Simulation summary

At the r2SCAN level, δ-Ni₂Al₃ shows a root-mean-square Fermi velocity of 7.95 10⁵ m/s, a plasma frequency along a of 5.75 eV, a plasma frequency along b of 5.75 eV and a plasma frequency along c of 4.46 eV.
According to r2SCAN, hexagonal BaPtAu in P6̄m2 has a volume of 27 Å³/atom.
According to r2SCAN0, triclinic NaCa₇(O₂)₈ in P1 has a volume of 12 Å³/atom.
At the r2SCAN level, the (113̄) face of monoclinic Sr₃WO₆ in P2₁/c shows an ionization energy of 5.2 eV.
According to G₀W₀@r2SCAN, zincblende MgTe (atoms: as cut) has a calculated band gap by G0W0 of 4.18 eV. In experiments on MgTe (F-43m), the band gap is 3.5 eV (quoted in the Experimental column of Table 1).
According to HSE06, pyrochlore Y2Hf2O7 in Fd-3m has a calculated band gap of 4.8 eV.
According to r2SCAN, hexagonal Eu₃H in P6₃/mcm has a volume of 30 Å³/atom.
At the a hydrogen-like model (on r2SCAN+rVV10's band mass) level, the Ge interstitial in monoclinic Cd₂Sn₂Sb₃As in C2 (remark: a hydrogen-like estimate) shows a defect's donor level, below the conduction-band bottom of 0.00 eV and a defect's deepest level, from the nearer band edge of 0.01 eV.
At the r2SCAN+D4 level, monoclinic TaMoS₄ in Pm (remark: without spin-orbit coupling) shows a calculated band gap of 0.1 eV.
At the r2SCAN level, the (112) face of tetragonal RbSnTe₂ in I4/mcm shows an ionization energy of 4.1 eV.
According to r2SCAN+rVV10, monoclinic Nb₃Te₄S₂ in C2/m has a shear modulus of 25 GPa and a Young's modulus of 62 GPa.
According to r2SCAN, the F interstitial in orthorhombic La₃PbSn₆ in Cmmm has a binding energy of one added F atom of 3.61 eV, a volume that one added F atom takes up of 12.9 Å³ and a change of the cell's net moment with one F atom added of 0.00 μB.
At the PBEsol level, cubic Nd₄MgIr in F4̄3m shows a formation energy of -0.3 eV/atom.
According to r2SCAN+rVV10, the (011̄2) face of L11 PdPt has a work function of 5.5 eV.
According to RPBE, the (100) face of tetragonal RbZn₁₁ in I4₁/amd (remark: on (100), C next to Zn, O to Rb and Zn) has a barrier to splitting adsorbed CO2 in RPBE of 1.16 eV, a barrier to splitting gaseous CO2 in RPBE of 0.912 eV, an energy of CO2's fragments side by side in RPBE of 0.63 eV and a transition-state energy for splitting CO2 in RPBE of 0.91 eV.
At the r2SCAN level, the (100) surface of PtGe32Si31 in P-43m shows a surface energy of 1.3 J/m2.
At the HSE06 level, stannite Cu2ZnSiTe4 in I-42m shows a formation energy of -0.3 eV/atom.
According to r2SCAN+rVV10, orthorhombic CsYCdSe₃ in Cmcm has a density of 5.09 g/cm³, an energy above competing phases of -7 meV/atom and a cohesive energy of 4.04 eV/atom. Experimentally, it has a density of 5.114 g/cm³ (orthorhombic, 153 K, calculated from X-ray cell).
According to r2SCAN, monoclinic Dy₃Sc₂Te₇ in C2/m has a density of 6.73 g/cm³, an energy above competing phases of 53 meV/atom and a states at Fermi level of 0.25 per eV per atom.
At the r2SCAN+rVV10 level, BiSnSe2Br in C2/m shows a shear modulus of 14 GPa and a Young's modulus of 37 GPa.
At the r2SCAN+U level, PbVTeO6 in P-31c shows a volume of 14 Å³/atom.
According to r2SCAN+rVV10, rhombohedral CaTiO₃ in R3̄ has a volume of 12 Å³/atom. In the lab, CaTiO3 (Pnma) shows a volume of 11.18 Å³/atom (diffraction).
According to r2SCAN, orthorhombic Ti₄TcMn in Pmmn has a shear modulus of 64 GPa and a Young's modulus of 162 GPa.
At the G₀W₀@r2SCAN (with r2SCAN's spin-orbit coupling added) level, AgZn2InS4 in I-42m shows a calculated excess of the least direct gap over the band gap by G0W0 with spin-orbit coupling of 0.00 eV.
According to r2SCAN+U, a neutral vacancy on the O sublattice in orthorhombic Ga₂VO₄ in Imma has a change of the net moment by a vacancy of 0.00 μB.
At the r2SCAN level, the (201̄) face of monoclinic Ga₂Ti₇O₆ in C2/m shows an adsorption energy of whole CH4 in r2SCAN of -0.13 eV.
According to r2SCAN+rVV10, Cu2PSe3 in Pnnm has a shear modulus of 24 GPa and a Young's modulus of 62 GPa.
According to r2SCAN, hexagonal YRh₃B₂ in P6/mmm has a density of 8.87 g/cm³, an energy above competing phases of 2 meV/atom, a cohesive energy of 6.24 eV/atom and a states at Fermi level of 0.36 per eV per atom.
At the DD-RSH-CAM with spin-orbit coupling level, monoclinic Mg₂HgSe₃ in Cc shows a calculated band gap of 2.7 eV.
At the r2SCAN level, cubic DyGa₃ in Pm3̄m (remark: 4f moments left out) shows a net magnetic moment of 0.0 μB/atom.
According to HSE06, orthorhombic SrSbF₅ in Pbcm has a calculated band gap of 6.2 eV.
According to r2SCAN+U, triclinic Nd₈YCr₇O₂₄ in P1̄ has a volume of 12 Å³/atom.